{"formula": "YBi₂O₄Cl", "sg": "No. 123", "case": "+2.25% (110) biaxial strain, out-of-plane dimension fixed", "xc": "r2SCAN", "calculated band gap Eg [eV]": 1.8, "measured": "YBi2O4Cl (P4/mmm): optical gap = 2.5 eV (from a Tauc plot that assumes an indirect gap, at an unstated temperature, by diffuse reflectance, on a powder)"}
{"formula": "W₂MoS₆", "case": "sheet", "xc": "r2SCAN", "E_vac − E_CBM [eV]": 4.0}